C10H7N3O (P-1): calculated and measured properties

Volume
- calculated, r²SCAN+rVV10: 9.64 Å³/atom
- measured: 10.15 Å³/atom (120 K, diffraction)